Within HSEsol, Rh5Cu2 (Immm) is found to have an electronic DOS in a window of about ±0.2 eV centered on the Fermi energy of 0.803 states/eV per atom.

Within DFT-HSE06, Hf6VSb2 (P-62m) (external pressure of 6 GPa) is found to have an electronic DOS in a window of about ±0.2 eV centered on the Fermi energy of 0.511 states/eV per atom.

BaZnPb2 (I4/mmm) was studied in DFT (LDA), where its electronic DOS in a window of about ±0.2 eV centered on the Fermi energy equals 0.484 states/eV per atom.

Ge6SiC (P3m1) ((0001) in-plane biaxial strain of -1.2%) was studied in DFT (LDA), where its electronic DOS in a window of about ±0.2 eV centered on the Fermi energy equals 0.093 states/eV per atom.

Fe2PdMn6 (C2/m) ((001) in-plane biaxial strain of +1.6%) was studied in DFT-PBEsol (remark: not the ground state; doubtful), where its electronic DOS in a window of about ±0.2 eV centered on the Fermi energy equals 1.228 states/eV per atom, its spin polarisation in the vicinity of the Fermi level equals 3.83 %, its largest atomic spin magnetic moment equals 2.105 Bohr magnetons, its strain energy equals 6.608 meV/atom and its average in-plane stress (tensile positive) equals 5.764 GPa.

Within BEEF-vdW, Ir7Ni3 (C2/m) ((001) in-plane biaxial strain of +0.75%) is found to have an electronic DOS in a window of about ±0.2 eV centered on the Fermi energy of 1.445 states/eV per atom, a spin polarisation in the vicinity of the Fermi level of 1.16 % and a largest atomic spin magnetic moment of 0.467 Bohr magnetons.

Co3Ag2Cu2 (Cm) (external pressure of 5 GPa) was studied in DFT-PBEsol, where its electronic DOS in a window of about ±0.2 eV centered on the Fermi energy equals 0.875 states/eV per atom, its spin polarisation in the vicinity of the Fermi level equals -63.87 % and its largest atomic spin magnetic moment equals 1.602 Bohr magnetons.

Within DFT-PBEsol, BaSrGa4 (P2/m) (remark: doubtful: it relaxed to a cell whose proportions differ from the given one's by over 8%) is found to have an electronic DOS in a window of about ±0.2 eV centered on the Fermi energy of 0.500 states/eV per atom.

Within WC, Pd3In (Pm-3m) is found to have an electronic DOS in a window of about ±0.2 eV centered on the Fermi energy of 0.789 states/eV per atom, an average Fermi velocity of 3.555 10⁵ m/s, a G_VRH of 46.03 GPa, a Hill Young's modulus E_H of 126.6 GPa, a stiffness matrix element C11 of 196.9 GPa and a stiffness matrix element C12 of 154.2 GPa.

Within PBEsol+SOC, Ru6PtNi2 (P-3m1) (keeping the Fe6PtNi2 lattice) is found to have an electronic DOS in a window of about ±0.2 eV centered on the Fermi energy of 1.124 states/eV per atom.

SrAuCuGe2 (I-4m2) was studied in vdW-DF-cx, where its electronic DOS in a window of about ±0.2 eV centered on the Fermi energy equals 0.317 states/eV per atom.

Within HSE06+D3(BJ), Sb (R-3m) is found to have an electronic DOS in a window of about ±0.2 eV centered on the Fermi energy of 0.186 states/eV per atom.

Within BLYP, NbSi2O6 (P-31m) (+1.5% uniaxial strain along [0001]) is found to have an electronic DOS in a window of about ±0.2 eV centered on the Fermi energy of 0.648 states/eV per atom.

Sc4PSeS2 (P2/m) was studied in DFT-PBEsol, where its electronic DOS in a window of about ±0.2 eV centered on the Fermi energy equals 0.422 states/eV per atom.

Within DFT-HSE06, FeB (P-6m2) (+1.5% uniaxial deformation along [1-100]) is found to have an electronic DOS in a window of about ±0.2 eV centered on the Fermi energy of 0.277 states/eV per atom, an average Fermi velocity of 5.638 10⁵ m/s, a strain energy of 2.489 meV/atom and a uniaxial stress σ (positive in tension) of 6.747 GPa.

SbPSe (P4/nmm) was studied in rev-vdW-DF2 (remark: doubtful), where its electronic DOS in a window of about ±0.2 eV centered on the Fermi energy equals 0.459 states/eV per atom.

Within DFT-r2SCAN, Co3Si (P63/mmc) (+1.5% uniaxial strain along [1-100]) is found to have an electronic DOS in a window of about ±0.2 eV centered on the Fermi energy of 0.925 states/eV per atom, a strain energy of 2.735 meV/atom and a uniaxial stress σ (positive in tension) of 5.666 GPa.

Within DFT-HSE06, L10 CoPt (remark: doubtful: it relaxed to a cell whose proportions differ from the given one's by over 8%) is found to have an electronic DOS in a window of about ±0.2 eV centered on the Fermi energy of 0.332 states/eV per atom, a spin polarisation in the vicinity of the Fermi level of -33.11 % and a largest atomic spin magnetic moment of 2.453 Bohr magnetons. In experiments on it, the ordered moment is 1.7 μB (for Co, on a powder).

Within DFT-PBEsol, BaNiBi2 (Cmcm) is found to have an electronic DOS in a window of about ±0.2 eV centered on the Fermi energy of 0.389 states/eV per atom.

Within WC, Ag4NiIn3 (P2/m) ((100) in-plane biaxial strain of +3%) is found to have an electronic DOS in a window of about ±0.2 eV centered on the Fermi energy of 0.369 states/eV per atom.

Fe2Ni (P-3m1) (-3% biaxial strain in the (11-20) plane) was studied in DFT-r2SCAN, where its electronic DOS in a window of about ±0.2 eV centered on the Fermi energy equals 0.800 states/eV per atom, its average Fermi velocity equals 3.591 10⁵ m/s, its spin polarisation in the vicinity of the Fermi level equals -68.98 % and its largest atomic spin magnetic moment equals 2.655 Bohr magnetons.

Sc4Ru3Pd (Cmmm) was studied in TASK, where its electronic DOS in a window of about ±0.2 eV centered on the Fermi energy equals 0.442 states/eV per atom.

CaIn2 (R-3m) was studied in WC, where its electronic DOS in a window of about ±0.2 eV centered on the Fermi energy equals 0.439 states/eV per atom and its average Fermi velocity equals 7.489 10⁵ m/s.

CoAgInSb (Pmn2_1) was studied in DFT (LDA), where its electronic DOS in a window of about ±0.2 eV centered on the Fermi energy equals 0.464 states/eV per atom.